PBE run on Sn3Se2Te (space group No. 139) finished: volume = 29.4 Å³/atom
optB88-vdW run on vanadium tungsten carbide (VWC2) (space group No. 25) finished: volume = 10.0 Å³/atom
r2SCAN run on zinc-blende BP, under uniaxial strain of -2% in the [110] direction finished: volume = 11.5 Å³/atom; vs experiment: unstrained BP (F-43m): volume 11.77 Å³/atom (diffraction)
PET-OMat-S (machine-learned potential) run on Cs2VPbI6 (space group Fm-3m) finished: volume = 44.9 Å³/atom
PET-OMat-S (machine-learned potential) run on Bi2SbS3 (space group No. 164), P = 1 GPa finished: volume = 24.2 Å³/atom
PET-OMAD-S (machine-learned potential) run on ZnTe (space group F-43m) finished: volume = 28.0 Å³/atom; vs experiment: volume 28.08 Å³/atom (diffraction)
r2SCAN run on Ge3C (space group No. 10) finished: volume = 17.5 Å³/atom
PBEsol run on h-Al2Ti, +1.5% equibiaxial strain in (001) finished: volume = 15.9 Å³/atom; vs experiment: unstrained Al2Ti (Cmmm): volume 16.09 Å³/atom (diffraction)
PBEsol run on NaHgAs (space group P4/nmm) finished: volume = 23.6 Å³/atom
PBEsol run on Cs2PdC2 (space group P-3m1) finished: volume = 28.3 Å³/atom; vs experiment: volume 29.02 Å³/atom (diffraction)
GFN1-xTB (tight binding) run on ordered CGe2.5Si2.5 (space group No. 156) finished: volume = 19.3 Å³/atom
PBE+D3(BJ) run on PtSTe (space group No. 186) finished: volume = 20.5 Å³/atom
PET-OMat-S (machine-learned potential) run on WCo2 intermetallic (space group No. 164) finished: volume = 12.9 Å³/atom
PET-OMat-S (machine-learned potential) run on cubic SnCs2Br6 finished: volume = 39.8 Å³/atom
PBE run on iridium cobalt silicide (IrCoSi2) (space group No. 4) finished: volume = 12.3 Å³/atom
CHGNet 0.3.0+D3(BJ) (machine-learned potential) run on NaLiAg2In4S8 (space group C2) finished: volume = 24.0 Å³/atom
BLYP run on tetragonal perovskite TiPbO3 finished: volume = 14.9 Å³/atom; vs experiment: volume 12.68 Å³/atom (298 K, diffraction)
PBEsol run on zirconium cobalt boride (ZrCo3B2) (space group No. 191) finished: volume = 10.0 Å³/atom; vs experiment: volume 10.39 Å³/atom (diffraction)
PBE run on lithium strontium titanium hydride (LiSrTiH6) (space group No. 216) finished: volume = 12.5 Å³/atom
LDA run on Al3PAsSb (space group P3m1), -4.5% biaxial strain in the (0001) plane finished: volume = 21.9 Å³/atom
r2SCAN run on ordered Si0.5Ge0.5 (space group No. 156) finished: volume = 21.5 Å³/atom
PBE run on manganese rhodium nitride (Mn3RhN) (space group No. 221) (remark: doubtful) finished: volume = 10.7 Å³/atom
r2SCAN run on IrCu2Al6 (space group P2/m), at 16 GPa finished: volume = 14.7 Å³/atom
PBEsol run on ruthenium cobalt nickel silicide (RuCoNiSi6) (space group No. 107), P = 1.5 GPa finished: volume = 13.3 Å³/atom
PET-OMat-S (machine-learned potential) run on ordered MgS0.5Se0.5 (space group No. 115), +2.4% equibiaxial strain in (001) finished: volume = 25.3 Å³/atom
r2SCAN run on B2 YRh (space group Pm-3m) finished: volume = 20.0 Å³/atom; vs experiment: volume 19.77 Å³/atom (diffraction)
PBEsol run on ordered AlP0.6As0.4 (space group No. 119), -2.25% equibiaxial strain in (110) finished: volume = 20.9 Å³/atom
CHGNet 0.3.0 (machine-learned potential) run on ordered SrHf0.5Ti0.5O3 (space group No. 87), -0.5% equibiaxial strain in (001) finished: volume = 13.0 Å³/atom
PBEsol run on chromium titanium nitride (CrTiN2) (space group No. 123), under uniaxial strain of +1.2% in the [001] direction finished: volume = 9.0 Å³/atom
PBEsol run on CuPt-ordered In0.5Al0.5P (space group No. 160), -1.2% equibiaxial strain in (0001) finished: volume = 22.4 Å³/atom
LDA run on As2P5I3 (space group No. 8), P = 2 GPa finished: volume = 23.0 Å³/atom
PBEsol run on ordered Ga0.5Al0.5N (space group No. 156), P3m1 ordering, 17% unlike pairs finished: volume = 10.9 Å³/atom